Computed values

When ZnSnO3 (R3c) is measured, the band gap is 3.4 eV. When LiNbO3-type ZnSnO3 [R3c] is calculated with vdW-DF, the computed energy band gap is 0.9 eV.
When Ba2MnB2O6 [C2/m] (spins alternating (001) planes) is calculated with r²SCAN, the computed energy band gap is 3.2 eV.
Experimentally, unstrained Cr3Si (A15, Pm-3n) has a band gap of 0 eV (metallic, no gap). We ran SCAN on Cr3Si [Pm-3n] (+3% biaxial strain in the (001) plane) and found that its computed energy band gap is 0.0 eV.
We ran HSEsol on hexagonal ScAgNiGa intermetallic [P6_3mc] and found that its computed energy band gap is 0.0 eV.
We ran HSE06+D3 on monoclinic W2HfS5Te [Cm] and found that its computed energy band gap is 0.8 eV.
When C2H6N10O2 [P-1] (-1% biaxial strain in the (001) plane) is calculated with B1WC, the computed energy band gap is 4.7 eV.
We ran GW (G0W0 from PBEsol) on orthorhombic lithium tantalum bismuth oxide Li6TaBiO8 [Fmm2] ([010] axis strained uniaxially by -2%) and found that its computed energy band gap is 4.3 eV.
When orthorhombic C5BCl2MnO5 [Fdd2] (at 2 gigapascals) is calculated with HSE06+D3, the computed energy band gap is 5.0 eV.
We ran optB88-vdW on Hg3Zn2S5 [I-4m2] and found that its computed energy band gap is 0.4 eV.
When monoclinic magnesium germanide Mg2Ge3 [C2/m] is calculated with HSE12s, the computed energy band gap is 0.0 eV.
When Ba2Al2O5 [P4/mmm] (at 10 GPa) is calculated with PBE0, the computed energy band gap is 3.4 eV.
Experiment gives PbHfO3 (perovskite, Pbam) a band gap of 3.4 eV (optical measurement). When PbHfO3 [I4/mcm] is calculated with mBJ, the computed energy band gap is 3.3 eV.
We ran LDA on rhombohedral dipotassium oxide [R-3m] (remark: doubtful: it relaxed to a cell whose proportions differ from the given one's by over 8%) and found that its computed energy band gap is 1.3 eV.
When rhombohedral Ge2Bi2S2Te3 [R3m] (biaxially strained by +0.8% in the (0001) plane) is calculated with HSE06, the computed energy band gap is 0.8 eV.
We ran PBEsol on orthorhombic MoNi3 intermetallic [Pmmm] and found that its computed energy band gap is 0.0 eV.
We ran vdW-DF3-opt2 on Sr2Os4GeP3 [Amm2] and found that its computed energy band gap is 0.0 eV.
When Co3Si (phase not stated) is measured, the band gap is 0 eV (metallic, no gap). When Co3Si [Pmmn] is calculated with PBEsol, the computed energy band gap is 0.0 eV.
When orthorhombic ZrSnSi6C4Ge4 [Amm2] is calculated with optB86b-vdW, the computed energy band gap is 0.0 eV.
When tetragonal HgTaNi2 intermetallic [P4/mmm] is calculated with r²SCAN, the computed energy band gap is 0.0 eV.
We ran r2SCAN+rVV10 on trigonal InBiSSe2 [P3m1] and found that its computed energy band gap is 1.1 eV.
We ran vdW-DF-cx on orthorhombic GeBi2S2Te2 [Imm2] (at 4 gigapascals) and found that its computed energy band gap is 0.0 eV.
When monoclinic Li3MgRu4Zn4 intermetallic [Cm] is calculated with vdW-DF3-opt1, the computed energy band gap is 0.0 eV.
When tetragonal calcium zirconium platinum phosphide Ca2ZrPt7P3 [I-4m2] is calculated with HSEsol, the computed energy band gap is 0.0 eV.
We ran r²SCAN on Pd3Sn [Fm-3m] (on the lattice of Cu3Sn) and found that its computed energy band gap is 0.0 eV.